Compound	Symmetry	System	Functional	Remark	Result	experiment
RbCO	I4/mmm, tetragonal	-	mTASK	-	mean electron effective mass 0.77 m_e	-
Sc5SiSeS3	Cm, monoclinic	-2.4% (010) biaxial strain	DFT-HSE06	-	calculated band gap 0.00 eV	-
C4H8N2O2Se	P-1, triclinic	+3% axial strain in the [010] direction	r²SCAN+D3(BJ)	-	calculated band gap 2.65 eV	-
willemite-II Si3N4	I-43d, cubic	+0.5% (001) biaxial strain	MACE-MPA-0+D3(BJ) (machine-learned potential)	-	volume 9.6 Å³/atom	unstrained Si3N4 (P63/m): volume = 10.39 Å³/atom (200 K, diffraction)
C6H4IN3	Fdd2, orthorhombic	-	rVV10	-	volume 12.9 Å³/atom	-
KNaTlPO4	I-4	-	DFT (LDA)	-	mean electron effective mass 0.78 m_e	-
AsTe2	C2/m, monoclinic	-	LC-ωPBE	doubtful: the k-points may have missed a band edge, or a crossing of bands	calculated smallest direct gap 6.082 eV	-
MgZn4SSe4	I-4m2	on the lattice of CdZn4SSe4	DFT-HSE06	-	calculated smallest direct gap 2.760 eV	-
CdMg2I6	C2/m, monoclinic	at 2 GPa	HSE06+D3	-	longest distance from Mg to its first shell of neighbours 2.884 Å; change in volume -10.60 %	-
Ni7Pt	P-6m2, hexagonal	-	PET-OMat-S (machine-learned potential)	-	shear modulus (Hill average) 73.80 GPa; Young's modulus (Hill average) 197.6 GPa; elastic constant C11 327.7 GPa; elastic constant C12 154.7 GPa; elastic constant C13 130.9 GPa; elastic constant C33 348.5 GPa	-
C5H9NO3S	P1	at 4.5 GPa	r²SCAN+D3(BJ)	doubtful: two programs disagree under rVV10	shortest distance from O to its first shell of neighbours 1.067 Å	-
ErRbS2	R-3m, rhombohedral	at 6 GPa	DFT-PBEsol	-	largest spin moment on one atom 2.726 μB	-
CO2	P42/mnm, tetragonal	-	DFT (LDA)	doubtful	hole mass (harmonic mean over directions) 2.708 m_e	-
AlCoNbLi	F-43m, cubic	-	DFT-PBEsol	-	mean electron effective mass 0.27 m_e	-
FeLaO3	Imma, orthorhombic	-	LAK	doubtful: it includes the strain energy of another functional's geometry	energy relative to the P4/mbm structure -36.63 meV/atom	-
VBaNaF6	P312, trigonal	-1% (0001) biaxial strain	rSCAN	-	largest spin moment on one atom 1.820 μB	-